First-principles data

## Pd (Fm-3m), +2.25% shear strain between [110] and [001]
DFT (r2SCAN) results
λe-ph: 0.402
electronic mean free path ℓ at 300 K: 7.839 nm

## L12 zirconium trialuminide (Pm3̄m)
DFT-PBEsol results
remark: doubtful
λe-ph: 0.374

## B2 IrAl (Pm-3m), at 4 GPa
DFT (r2SCAN) results
λe-ph: 0.094
electronic mean free path ℓ at 300 K: 129.9 nm

## Zr (zirconium) (Fm3̄m)
DFT (r2SCAN) results
λe-ph: 1.321
electronic mean free path ℓ at 300 K: 1.923 nm
lab value: Zr (P63/mmc): electron–phonon coupling constant 0.41 (empirical value)

## MoH₂ (molybdenum dihydride) (Fm3̄m)
DFT-PBEsol results
remark: doubtful
λe-ph: 0.859

## bcc rubidium, at p = 3 GPa
DFT (r2SCAN) results
λe-ph: 0.071
electronic mean free path ℓ at 300 K: 47.81 nm

## WNb (Pm-3m), on the lattice of WMo
DFT (r2SCAN) results
λe-ph: 0.253
electronic mean free path ℓ at 300 K: 19.61 nm

## B2 CuPd
DFT (r2SCAN) results
λe-ph: 0.095
electronic mean free path ℓ at 300 K: 34.72 nm

## beta-lithium aluminide (Fd3̄m), at p = 15 GPa
DFT-PBEsol results
λe-ph: 0.219
electronic mean free path ℓ at 300 K: 15.92 nm

## IrCuAl2 (P4/mmm), on the lattice of NiCuAl2
DFT-PBEsol results
remark: doubtful
λe-ph: 0.322

## TiOs (Pm-3m), on the lattice of HfOs
DFT (r2SCAN) results
λe-ph: 0.087
electronic mean free path ℓ at 300 K: 42.26 nm

## B1 tantalum monocarbide, at p = 4 GPa
DFT (r2SCAN) results
λe-ph: 0.944
electronic mean free path ℓ at 300 K: 3.832 nm
lab value: TaC (rock salt, Fm-3m) at ambient pressure: electron–phonon coupling constant 0.65 (powder, by McMillan's formula, specific heat and Tc with McMillan formula)